## CaPbTe2 (P4/mmm, #123)
PBEsol results
computed E_g: 1.0 eV

## LuAsO4 (P21/c, #14)
r2SCAN results
computed smallest valence-to-conduction band gap at the same k-point: 2.891 eV

## AsS (Fm-3m, #225), at p = 4.5 GPa
LDA results
N(E) within ~0.2 eV of E_F: 0.568 states/eV per atom
mean magnitude of the group velocity on the Fermi surface: 12.42 10⁵ m/s

## HfCuPb (Pnma, #62)
BLYP results
computed E_g: 0.0 eV

## SrMoFeP2 (I-4m2, #119)
PBEsol results
softest optical mode frequency at q = 0 (negative if unstable): 103.6 cm^-1

## Li2ZnSiTe4 (I-4)
r2SCAN results
bulk modulus: 30 GPa

## Au6Cd (R-3, #148), same cell size and shape as Au6Ga
PBEsol results
N(E) within ~0.2 eV of E_F: 0.287 states/eV per atom

## Ba3ZrTiRuO9 (Amm2)
MACE-MPA-0 (machine-learned potential) results
average volume per atom: 14 Å^3/atom

## Ga4Al3P2As5 (Imm2, #44), at p = 4 GPa
r2SCAN results
average volume per atom: 21 Å^3/atom

## Rb2ZnSnTe4 (I-42m, #121)
r2SCAN results
ΔH_f: -0.8 eV per atom

## Tl2TeO2F4 (I4/m)
PBEsol results
C44: -2.15 GPa

## Na2LiCa6N3Se3 (C2/m, #12), +1.5% equibiaxial strain in (100)
PBEsol results
E_strained − E_unstrained: 3.477 meV per atom
half-trace of the in-plane stress tensor (compression negative): 1.908 GPa

## ZrTiTa12W2 (Fm-3, #202), +3% uniaxial deformation along [110]
CHGNet 0.3.0 (machine-learned potential) results
E_strained − E_unstrained: 3.833 meV per atom
uniaxial stress (+ tensile, − compressive): 2.221 GPa

## YGa (Cmcm, #63), +1% uniaxial deformation along [100]
HSE12s results
average volume per atom: 24 Å^3/atom
measured: unstrained YGa (Cmcm): volume 23.79 Å³/atom (diffraction)

## Cs2UO4 (Cmmm, #65), +3% uniaxial deformation along [100]
SG4 results
average volume per atom: 27 Å^3/atom

## NbMo3SSe7 (P3m1, #156), -0.8% equibiaxial strain in (0001)
r2SCAN+rVV10 results
strain along the (0001) plane normal: 0.347 %

## Mg2ScZn (I4/mmm)
PET-OMat-S (machine-learned potential) results
ΔH_f: -0.2 eV per atom

## BeCu2F4 (I-42m, #121)
HSE06 results
computed smallest valence-to-conduction band gap at the same k-point: 2.171 eV
median energy of optical transitions: 10.53 eV

## Pd7Pb (Fm-3m), on the lattice of Ag7Pb
mBEEF results
computed E_g: 0.0 eV

## SrSnO3 (Imma, #74), -1% equibiaxial strain in (100)
r2SCAN results
absorption edge at α = 10 μm⁻¹: 4.198 eV
reflectivity R(λ = 589 nm): 11.19 %
refractive index at 589 nm: 2.006
imaginary refractive index (589 nm): 0.000
refractive index at 193 nm: 2.274
imaginary refractive index (193 nm): 0.317

## Ti3MoRu2 (P4/mmm, #123)
r2SCAN results
N(E) within ~0.2 eV of E_F: 0.632 states/eV per atom
VRH shear modulus G: 87.95 GPa
VRH-averaged elastic modulus E: 231.8 GPa
C11: 356.9 GPa
C12: 153.3 GPa
C13: 129.6 GPa

## HgMg7S6Se2 (P3m1, #156)
PBEsol results
computed E_g: 1.4 eV

## CuSbSn (R-3m, #166)
PBEsol results
average volume per atom: 22 Å^3/atom

## MnBiAsO5 (P-1)
HSE06 results
ΔH_f: -1.6 eV per atom